Within PET-OMat-S (machine-learned potential), VNbO4 (I-4m2, no. 119) is found to have a mean atomic volume of 12.9 Å³ per atom.

Sr2Pd4As2SbP (P4mm, no. 99) (+2.4% equibiaxial strain in (100)) was studied in PET-MAD-S 1.6 (machine-learned potential), where its mean atomic volume equals 20.8 Å³ per atom.

Within PET-OMat-S (machine-learned potential), Hf2ZrC3 (Cmcm) (-0.8% biaxial strain in the (001) plane) is found to have a mean atomic volume of 12.5 Å³ per atom.

Within PET-OMAD-S (machine-learned potential), TaW2 (Fmmm, no. 69) (uniaxial strain ε = +0.75% along [010]) is found to have a mean atomic volume of 16.3 Å³ per atom.

InBP2 (R3m) (-3.6% biaxial strain in the (0001) plane) was studied in PET-OMAD-S (machine-learned potential), where its mean atomic volume equals 16.9 Å³ per atom.

beta-NaS (-3% equibiaxial strain in (11-20)) was studied in PET-MAD-S 1.6 (machine-learned potential), where its mean atomic volume equals 21.0 Å³ per atom. As measured, unstrained NaS (R-3m) has a volume of 26.23 Å³/atom (diffraction).

Within PET-OMAD-S (machine-learned potential), Sc2ZrAs2Se2 (Pmmm, no. 47) (-2% equibiaxial strain in (001)) is found to have a mean atomic volume of 21.1 Å³ per atom.

BeDyFe12 (Fm-3c, no. 226) was studied in DFT-PBE, where its mean atomic volume equals 12.9 Å³ per atom.

Mg2Pd (P6_222, no. 180) was studied in EAM (force field) (remark: doubtful: it relaxed to a cell whose proportions differ from the given one's by over 8%), where its mean atomic volume equals 20.5 Å³ per atom.

antiperovskite Co3SnC (Pm-3m, no. 221) (spin-restricted) was studied in DFT (LDA), where its mean atomic volume equals 10.6 Å³ per atom.

Within PET-OMAD-S (machine-learned potential), Nb3CN2 (Pmmn, no. 59) is found to have a mean atomic volume of 10.7 Å³ per atom.

GeBiSbS4 (I-4m2, no. 119) was studied in SevenNet-0 (machine-learned potential), where its mean atomic volume equals 24.6 Å³ per atom.

NiCu3 (Fm-3m, no. 225) was studied in DFT (LDA), where its mean atomic volume equals 10.7 Å³ per atom.

Within PBE+D3, SnGeSi2Se8 (Pmmm, no. 47) is found to have a mean atomic volume of 24.1 Å³ per atom.

Within AM05, ZnSiPBi (R3m, no. 160) is found to have a mean atomic volume of 24.5 Å³ per atom.

ordered Hf0.75Zr0.25O2 (P-42m, no. 111) was studied in AM05, where its mean atomic volume equals 10.9 Å³ per atom.